Computed values

ordered GaTe0.5Se0.5 (P3m1), at a pressure of 6 GPa; HSE06@PBE; calculated VBM–CBM gap 0.74 eV [measured: GaTe0.5Se0.5 (alloy, monoclinic, C2/m): band gap = 1.8 eV (nanostructure, photoluminescence)]
BeIn2SiC2 (P-6m2), on the lattice of BeAg2SiC2; rev-vdW-DF2; calculated VBM–CBM gap 0.00 eV
Pt2Si3 (P63/mmc), +2% [1-100] uniaxial strain, lateral dimensions fixed; PBE; calculated VBM–CBM gap 0.00 eV
Si3N4 (Fd-3m), on the lattice of Ge3N4; LDA; calculated VBM–CBM gap 2.48 eV [measured: unstrained Si3N4 (amorphous): band gap = 5.0 eV (approximate value)]